First-principles data

Mg₄Pd₂Ag₃ (P3̄m1)
functional: MACE-MPA-0 (machine-learned potential)
average volume per atom: 17.5 Å3/atom

La₂ScGe₂, (100)-oriented slab, about 8 Å thick (on the ordered crystal's own axes)
functional: optB88-vdW
D(E) averaged from about 0.2 eV below to about 0.2 eV above EF: 1.202 states/eV per atom

Ba₂Pd₆SiP (R3̄m), neutral Ba vacancy, 30-atom cell
functional: DFT-PBEsol
D(E) averaged from about 0.4 eV below to about 0.4 eV above EF: 0.354 states/eV per atom

RhCu₂ (P3̄m1)
functional: r2SCAN+rVV10
D(E) averaged from about 0.4 eV below to about 0.4 eV above EF: 0.727 states/eV per atom

LaZn₄ (110) surface (Cmcm), 21.3 Å film
functional: HISS
remark: doubtful
D(E) averaged from about 0.2 eV below to about 0.2 eV above EF: 0.442 states/eV per atom

Pb₂CdSe₃ (P3̄m1)
functional: DFT (LDA)
direction-averaged hole mass mh (harmonic mean): 0.332 m_e

Mg₂TaPd₉ (P4/mmm), neutral Pd vacancy (site 4 of 4), 24-atom cell, from the pure elements
functional: r2SCAN+SOC
remark: doubtful: it includes the strain energy of another functional's geometry
energy of formation: 1.83 eV

LaIrCoO₆ (P312), neutral H at an interstitial site, 27-atom cell, from the pure elements
functional: DFT-r2SCAN
energy of formation: -0.82 eV

antifluorite K₂Po
functional: PET-MAD-S 1.6 (machine-learned potential)
average volume per atom: 48.0 Å3/atom

CdPtRh2O6 (Cmmm), N substituting for O (2-fold site), 1 in 24
functional: DFT-PBEsol
ΔE_sub: 2.71 eV

ordered ZnS₀.₇₅Te₀.₂₅ (R3m), substitutional Cl on the Te site (site 2 of 2), 1 in 6
functional: DFT-PBEsol
ΔE_sub: 0.06 eV

BaZn₂Sb₂ (112̄0) surface (P3̄m1), 9.1 Å film
functional: DFT-HSE06
calculated minimum direct energy gap: 1.413 eV

Ca3LaNi8 (R3m)
functional: optPBE-vdW
D(E) averaged from about 0.4 eV below to about 0.4 eV above EF: 0.765 states/eV per atom

Rh3Co7 (Amm2), (010) surface, 12.8 Å film
functional: DFT-r2SCAN
average nearest-neighbor distance ⟨dNN⟩: 2.462 Å
separation of the film's two opposite outermost atomic planes: 11.71 Å
shortest nearest-neighbor distance: 2.365 Å

Sn₄AsSeS₂ (P2/m), substitutional I on the S site (site 1 of 2), 1 in 8
functional: HSEsol
D(E) averaged from about 0.4 eV below to about 0.4 eV above EF: 0.263 states/eV per atom

Tl₂MnBr₂Cl₄ (I4/mmm)
functional: GAM
remark: doubtful: it includes the strain energy of another functional's geometry
enthalpy of formation: -0.88 eV atom⁻¹

ZrGa2Al3 (C2/c), (001) surface, 11.7 Å film
functional: DFT-r2SCAN
vacuum work function: 4.11 eV

MgPd7Sb2As2 (C2/m), (100) surface, 8.1 Å film
functional: DFT-r2SCAN
D(E) averaged from about 0.2 eV below to about 0.2 eV above EF: 0.364 states/eV per atom

Sr₂Sc₂Bi₂S (100) surface (I4/mmm), 9.7 Å film
functional: DFT-HSE06
vacuum work function: 2.85 eV

ordered Ga₀.₄Al₀.₆P (I4̄m2), neutral Ga-on-Al antisite defect (site 2 of 2), 50-atom cell, from the pure elements
functional: DFT-PBEsol
energy of formation: 0.35 eV

MnCO₃ (P2/c), neutral C vacancy, 40-atom cell, from the pure elements
functional: DFT-r2SCAN
remark: not the ground state
energy of formation: 5.40 eV

BaAgI3 (C2/m), neutral Ba vacancy, 30-atom cell
functional: WC
remark: doubtful
total magnetization of the cell: 0.330 μ_B
highest spin magnetic moment among all atomic sites: 0.149 μ_B

InMnF₃ (100) surface (Ama2), 4.1 Å film
functional: r2SCAN+rVV10
remark: not the ground state
E_surf: 0.35 J/m²

ilmenite NiTiO₃ (R3̄)
functional: r2SCAN+rVV10
remark: not the ground state
net spin moment: 0.40 Bohr magnetons per atom
observed: saturation moment per atom 0.446 μB (in a saturating field, 1.5 K, pulsed-field magnetisation)

SrPtZn (P6̄m2), substitutional Ni on the Zn site, 1 in 8
functional: DFT-PBEsol
D(E) averaged from about 0.4 eV below to about 0.4 eV above EF: 0.467 states/eV per atom

Nb₂Si (I4/mcm)
functional: HSE12
calculated band gap: 0.00 eV

Sr₂CaGa₂Ge₂ (Immm)
functional: DFT-r2SCAN
enthalpy of formation: -0.68 eV atom⁻¹

MgCdZnTe₃, (010)-oriented slab, about 9 Å thick (on the ordered crystal's own axes), with S for the outermost Te
functional: DFT-PBEsol
ionisation energy: 5.59 eV

D03 Fe₃Ga, substitutional Ni on the Ga site, 1 in 8
functional: DFT-r2SCAN
D(E) averaged from about 0.4 eV below to about 0.4 eV above EF: 0.740 states/eV per atom
spin polarization near EF: -55.83 %
total magnetization of the cell: 63.77 μ_B
highest spin magnetic moment among all atomic sites: 2.864 μ_B

Ca₂Pd₆Sn (P3̄), neutral Pd vacancy, 27-atom cell, from the pure elements
functional: DFT-r2SCAN
energy of formation: 1.27 eV

V₄MoMn₅ (101) surface (P4/mmm), 11.2 Å film
functional: DFT (LDA)
D(E) averaged from about 0.2 eV below to about 0.2 eV above EF: 0.799 states/eV per atom

PdAl₅ (I4/mcm), neutral N at an interstitial site, 48-atom cell, Al-rich
functional: DFT-HSE06
remark: doubtful: it includes the strain energy of another functional's geometry
energy of formation: -1.42 eV